First-principles data

Q: What does GGA-PBEsol give for LuCuNBr (P3m1, No. 156) (remark: doubtful)?
A: The mh* (harmonic average over directions) is 2.072 m₀.

Q: What does GFN1-xTB (tight binding) give for TaSi3C4 (P3m1)?
A: The electronic density of states near the Fermi level (within about 0.4 eV) is 0.267 states/eV per atom.

Task: estimate the GGA-PBE result for NiO (Cmc21).
Answer: net magnetic moment μ 0.00 Bohr magnetons per atom

Experimentally, Mo2N (I41/amd) has a = 4.2, c = 8.01 Å (tetragonal) and a density of 9.3 g/cm³ (β, tetragonal).
Task: estimate the LDA result for tetragonal Mo2N.
Answer: lattice parameter a 4.197 angstrom, c-axis length 7.922 angstrom, volumetric mass density 9.803 g cm⁻³ and average nearest-neighbour interatomic distance 2.065 angstrom

Experimentally, CdSe (P63mc) has a formation enthalpy of -136.4 kJ/mol.
Q: What does MACE-MPA-0 (machine-learned potential) give for hexagonal CdSe?
A: The formation energy from the elements is -0.64 eV atom⁻¹.

Task: estimate the EAM (force field) result for Ni3Fe (R-3m, No. 166) (uniaxial strain ∥ [0001]: -3.6%).
Answer: strain energy Es 13.54 meV/atom and stress along the uniaxial loading direction (positive for tension) -10.94 GPa

Task: estimate the WC result for Ge5SiN8 (I-4) (+2% biaxial strain in the (001) plane) (remark: doubtful).
Answer: mh* (harmonic average over directions) 1.458 m₀

Q: What does vdW-DF-C09 give for WMoS3Te (P21/m, No. 11)?
A: The calculated E_gap is 0.41 eV.

Q: What does LDA give for MnIr2Au (Pmm2) (remark: not the ground state; doubtful: it includes the strain energy of another functional's geometry)?
A: The formation energy from the elements is 0.22 eV atom⁻¹.

Task: estimate the GGA-PBEsol result for Au2MgSnTe4 (I-42m, No. 121) (external pressure of 1 GPa).
Answer: mean atomic volume 31.6 A^3/atom

Q: What does GW (G0W0@PBEsol) give for Mg2HfGeO6 (R3, No. 146)?
A: The calculated smallest valence-to-conduction band gap at the same k-point is 5.772 eV.

Task: estimate the PET-OMat-S (machine-learned potential) result for CuAu-ordered In0.5Ga0.5P.
Answer: incompressibility 67 GPa

Q: What does GGA-PBEsol give for LiAgH2O2 (Pma2, No. 28)?
A: The mean atomic volume is 9.2 A^3/atom.

Task: estimate the revTPSS result for ScVSi2S2 (P4mm, No. 99) (remark: doubtful: it includes the strain energy of another functional's geometry).
Answer: formation energy from the elements -0.93 eV atom⁻¹

Q: What does PW91 give for Fe4Co (R-3m) (-3.6% biaxial strain in the (0001) plane) (remark: doubtful)?
A: The electronic density of states near the Fermi level (within about 0.2 eV) is 1.503 states/eV per atom.

Q: What does LDA give for cubic perovskite CsZnF3?
A: The conduction-band effective mass is 0.38 m₀.

Q: What does GGA-PBE give for NiAs-type MgTe (P63/mmc)?
A: The lowest zone-center optical phonon frequency (negative if imaginary) is 90.13 cm⁻¹ and the average electronic part of the relative permittivity is 9.002.

Q: What does PET-OMAD-S (machine-learned potential) give for PbSi3C2Ge2 (Cm, No. 8)?
A: The lowest zone-center optical phonon frequency (negative if imaginary) is -53.23 cm⁻¹.

Q: What does r²SCAN give for TaNb4CN4 (Amm2, No. 38) (shear strain of +1.5% between the [010] and [100] directions)?
A: The average nearest-neighbour interatomic distance is 2.216 angstrom, the min. Ta–1NN distance is 2.195 angstrom and the maximum first-shell bond length around tantalum is 2.243 angstrom.

Task: estimate the GGA-PBE result for PdGeAs (F-43m, No. 216).
Answer: electronic density of states near the Fermi level (within about 0.2 eV) 0.575 states/eV per atom and ⟨vF⟩ 7.069 10⁵ m/s

Measurements on WS2 (R3m) find a volume of 17.74 Å³/atom (diffraction).
Q: What does SevenNet-l3i5+D3(BJ) (machine-learned potential) give for rhombohedral WS2?
A: The mean atomic volume is 17.3 A^3/atom.

Q: What does MACE-MPA-0 (machine-learned potential) give for MnFeNi6 (Fm-3m, No. 225) (-2.25% biaxial strain parallel to (001))?
A: The mean atomic volume is 11.0 A^3/atom.

Q: What does MS2 give for ordered Ga0.5Al0.5As (P3m1, No. 156) (external pressure of 0.5 GPa)?
A: The conduction-band effective mass is 0.09 m₀.

Task: estimate the HSE06@PBE result for ordered Cd0.5Hg0.5S (C2, No. 5).
Answer: calculated smallest valence-to-conduction band gap at the same k-point 1.549 eV

Task: estimate the GGA-PBEsol result for ScSn3Si4 (Pm-3m, No. 221) ((001) biaxial strain, ε∥ = +1.5%, ε⊥ = 0).
Answer: calculated E_gap 0.00 eV

Q: What does GGA-PBE give for ordered Al0.5Ga1.5O3 (Cm, No. 8) (remark: doubtful: it includes the strain energy of another functional's geometry)?
A: The formation energy from the elements is -2.04 eV atom⁻¹.

Task: estimate the MACE-MPA-0 (machine-learned potential) result for Ni6MoSi6 (P6/mmm, No. 191) (-1.2% biaxial strain parallel to (0001)).
Answer: lowest zone-center optical phonon frequency (negative if imaginary) -45.91 cm⁻¹

Task: estimate the PET-OMat-S (machine-learned potential) result for MnFeNi2 (I-4m2, No. 119) (uniaxial strain ∥ [100]: +1.5%) (remark: not the ground state).
Answer: strain energy Es 1.074 meV/atom and stress along the uniaxial loading direction (positive for tension) 2.098 GPa

Task: estimate the GGA-PBEsol result for YInAlN3 (P21).
Answer: min. N–1NN distance 1.886 angstrom and maximum first-shell bond length around nitrogen 1.922 angstrom

As measured, Ba2LaNbO6 (C2/m) has a volume of 15.61 Å³/atom (300 K, diffraction).
Q: What does PET-OMAD-S (machine-learned potential) give for Ba2LaNbO6 (C2/m, No. 12)?
A: The mean atomic volume is 16.1 A^3/atom.

Q: What does MACE-MPA-0 (machine-learned potential) give for Ba3ZrSn2O9 (P-3m1, No. 164)?
A: The formation energy from the elements is -2.69 eV atom⁻¹.

Q: What does SevenNet-l3i5+D3(BJ) (machine-learned potential) give for ordered K0.8Na0.2Cl (C2/m, No. 12) (+2% biaxial strain parallel to (001))?
A: The strain energy Es is 2.569 meV/atom and the ⟨σ∥⟩ (tension positive) is 0.696 GPa.